Simulation summary

Crystal  Space group  Theory  V/N [Å³/atom]  experiment
V2(OH)2C  C2/m, no. 12  r²SCAN+D4  8.1  -
CrMn4Si2  P4/nmm, no. 129  DFT-r2SCAN  12.9  -
Ni2Pd2Pt  R-3m  DFT-r2SCAN  13.7  -
CuMoO4  Imma, no. 74  r²SCAN+U+rVV10  12.8  CuMoO4 (P-1): volume = 11.13 Å³/atom (diffraction)
BaNiC2  P4/nmm, no. 129  DFT-r2SCAN  21.0  -
KHf20HTe8  Pm, no. 6  r²SCAN+rVV10  25.9  -
GaAsO3  R-3, no. 148  r²SCAN+rVV10  13.1  -
Gd2RhAg  P4/mmm, no. 123  DFT-r2SCAN  22.4  -
Sc2Nb5Ga3Al20  Cmmm, no. 65  DFT-r2SCAN  16.1  -
Zn15Ti16GeO48  R3, no. 146  DFT-r2SCAN  10.4  -
ZnBeSi2N4  P2_1, no. 4  DFT-r2SCAN  9.3  -
α-PbO2-type GeO2  Pbcn  DFT-HSE06  9.1  GeO2 (P42/mnm): volume = 9.20 Å³/atom (diffraction)